Simulation summary

* AgAl (space group P-6m2), +2% biaxial strain in the (0001) plane: PBEsol cell volume per atom 16.5 Å^3/atom; vs experiment: unstrained AgAl (R-3m): volume = 17.18 Å³/atom (diffraction)